crystal  symmetry  system  functional  atomic volume [Å^3/atom]  measured
ZrMoN2  P-6m2  -  PET-MAD-S 1.6 (machine-learned potential)  11.1  -
ZnCdHg2S4  P3m1  2 + 2 superlattice  PET-OMat-S (machine-learned potential)  25.0  -
BiLi2NbO6  R-3  m/n superlattice, m = 1, n = 1  SevenNet-0 (machine-learned potential)  11.8  -
HfZrTi2Si2Ge2  Pm  1 + 1 superlattice  DFT (PBE)  16.8  -
CHfOSn  R3m  -  DFT (PBEsol)  16.6  -
disodium oxide  Fm-3m  -  DFT (PBEsol)  14.1  volume = 14.25 Å³/atom (diffraction)
AlAsGaP  P-4m2  m/n superlattice, m = 4, n = 4  GFN1-xTB (tight binding)  22.2  -
Al2PSb  R3m  -  DFT (PBE)  25.3  -
GaLiSSe  P2/m  m/n superlattice, m = 1, n = 1  DFT (PBEsol)  17.6  -
AgAu  P4/mmm  m/n superlattice, m = 1, n = 1  PET-OMAD-S (machine-learned potential)  16.8  -
Ge4NiPdPt2  Pm  m/n superlattice, m = 2, n = 2  DFT (LDA)  15.2  -
AsGa2N  Pmn21  -  DFT (PBEsol)  16.3  -
TiNbRu2  P4/mmm  -  MACE-MPA-0 (machine-learned potential)  15.3  -
AlAs2GaIn2P2  Pm  m/n superlattice, m = 1, n = 1  GFN1-xTB (tight binding)  23.9  -
Ti2CoRuPt2Cu2  Pmmm  2 + 2 superlattice  SevenNet-l3i5 (machine-learned potential)  13.8  -
Co2SSe  P-6m2  -  MACE-MPA-0 (machine-learned potential)  13.8  -
STeZn2  P-4m2  -  PET-OMAD-S+D3(BJ) (machine-learned potential)  22.6  -
BiNaSeTe  P3m1  m/n superlattice, m = 3, n = 3  PET-MAD-S 1.6+D3(BJ) (machine-learned potential)  36.2  -
chalcopyrite ZGP  -  -  DFT (LDA)  19.6  volume = 20.05 Å³/atom (diffraction)
SnGeSeTe  P4mm  -  DFT (PBEsol)  27.0  -
Al4MnNi3  P4/mmm  -  MACE-MPA-0 (machine-learned potential)  12.3  -
B4CoFePt2  Pm  -  DFT (LDA)  9.1  -
LaAg2  P6/mmm  -  PET-OMat-S (machine-learned potential)  24.9  -
Al2AsGa2P2Sb  P-4  m/n superlattice, m = 2, n = 2  GFN1-xTB (tight binding)  23.1  -